First-principles data

crystal, space group, case, method, remark, result, experiment
tetragonal Sc-W-Mo compound ScW2Mo, "P4/nmm, tetragonal", -, DFT-r2SCAN, -, D_calc 11.95 g/cc; formation energy with respect to competing phases 76 meV per atom; atomisation energy per atom 6.33 eV atom⁻¹; D(EF) 0.55 per eV per atom, -
tetragonal La2SmO4I, "P4/mmm, tetragonal", -, DFT-r2SCAN, -, D_calc 6.32 g/cc, -
hexagonal thallium lanthanum oxide (TlLaO3), "P63cm, hexagonal", (11-20) facet, DFT-r2SCAN, -, IP 5.56 eV, -
trigonal Ga2AlGe3As3O18, "P312, trigonal", -, r2SCAN+rVV10, -, formation energy with respect to competing phases 50 meV per atom, -
tetragonal zirconium oxide (Zr2O3), "P-4m2, tetragonal", (1 0 0) facet, DFT-r2SCAN, -, surface energy σ 1.80 J m-2, -
trigonal magnesium cadmium oxide (Mg2CdO3), "P-3m1, trigonal", -, r2SCAN+rVV10, -, D_calc 5.55 g/cc; formation energy with respect to competing phases 55 meV per atom; atomisation energy per atom 4.65 eV atom⁻¹, -
ScAlO3 perovskite, "Pnma, orthorhombic", hydrogen interstitial defect (H_i), DFT-r2SCAN, -, binding energy for single-H insertion -3.59 eV; volume change on inserting one H atom 3.0 Å³; change in total magnetization of the cell upon insertion of one H atom 1 Bohr magnetons, -
rhombohedral SiBCP, "R3m, rhombohedral", (11-20) facet, r2SCAN+rVV10, -, IP 5.40 eV, -
β-SnSe, -, -, DFT-HSE06, -, calculated minimum vertical gap between the valence and conduction bands 0.72 eV; calculated band gap including spin-orbit coupling 0.45 eV, "SnSe (Pnma): band gap = 0.9 eV (indirect); SnSe (orthorhombic layered Pmcn, Pnma): smallest direct gap = 1.05 eV (300 K, polarised white-light reflection/transmission)"
monoclinic cobalt chromium chloride (CoCr3Cl12), "P2, monoclinic", -, r2SCAN+U+rVV10, the magnetic order is undecided, max. atomic moment 2.74 Bohr magnetons; net magnetization 0.30 T; min(E_non-FM) − EFM 0.0 meV per magnetic atom, -
TlCu2AsSe4, I-42m, -, "a learned potential, on a structure that the potential relaxed and DFT didn't", -, "volume of the MLFF-optimized structure without DFT optimization 23.43 Å³/atom; formation energy from a machine-learning potential on its own relaxed structure without DFT relaxation -0.164 eV atom⁻¹; energy relative to competing phases from a machine-learning potential, on a geometry optimized with the potential but not with DFT 78 meV per atom", -
monoclinic manganese cobalt nickel germanide (MnCoNiGe), "P21/m, monoclinic", (0 0 1) facet, RPBE, -, O adsorption energy (RPBE) 0.11 eV; C adsorption energy (RPBE) 1.87 eV; RPBE adsorption energy difference E_ads(C) − E_ads(O) 1.76 eV, -
Hf2AlN MAX phase, "P63/mmc, hexagonal", -, r2SCAN+rVV10, -, ΔEf -1.21 eV atom⁻¹, -
cubic W3Os2SiC, "Fd-3m, cubic", (1 0 0) facet, DFT-PBEsol, -, surface energy σ 3.01 J m-2, -
monoclinic KSr2Si2PN6, "P21/c, monoclinic", -, DFT-PBEsol, -, ΔEf -1.09 eV atom⁻¹, -
monoclinic Na3Ti3Mo4Si4N16, "Pm, monoclinic", -, DFT-r2SCAN, -, modulus of rigidity 90 GPa; modulus of elasticity 217 GPa, -
Rb4Cu8ScGa11O24, P2/m, -, DFT-r2SCAN, -, net magnetic moment μ 0.00 Bohr magnetons per atom, -
rhombohedral K3Cu(CN)4, "R3c, rhombohedral", -, r2SCAN+rVV10, -, net magnetic moment μ 0.00 Bohr magnetons per atom, -
Pb11In6SnTe12I6, Cm, -, r2SCAN+rVV10, -, mean atomic volume 34.4 Å³/atom, -
trigonal lanthanum tantalum nickel silicide (LaTaNi2Si2), "P-3m1, trigonal", -, DFT-r2SCAN, -, ΔEf -0.70 eV atom⁻¹, -
tetragonal Ti-Cu-Au-In compound Ti2CuAu3In2, "P-4m2, tetragonal", -, DFT-HSE06, -, ΔEf -0.28 eV atom⁻¹, -
tetragonal copper aluminum telluride (CuAlTe2), "P-4m2, tetragonal", -, DFT-r2SCAN, -, mean atomic volume 27.4 Å³/atom, -
orthorhombic NaYSiO4, "Pnma, orthorhombic", -, "an estimate of Ce³⁺'s light (r2SCAN+U ΔSCF and a learned potential's force constants, scaled to measurement)", -, estimated Ce³⁺ 5d–4f photoluminescence (PL) energy 3.10 eV, -
tetragonal Fe-Co-Cu-Ga compound Fe15Co12Cu2Ga3, "P-4m2, tetragonal", -, DFT-r2SCAN, -, D_calc 8.35 g/cc; formation energy with respect to competing phases 33 meV per atom; atomisation energy per atom 4.64 eV atom⁻¹; D(EF) 0.40 per eV per atom, -